Compound; Space group; experiment; Theory; V/N [Å^3/atom]
L12 LaPb₃; No. 221; volume 30.16 Å³/atom (diffraction); PET-MAD-S 1.6 (machine-learned potential); 30.3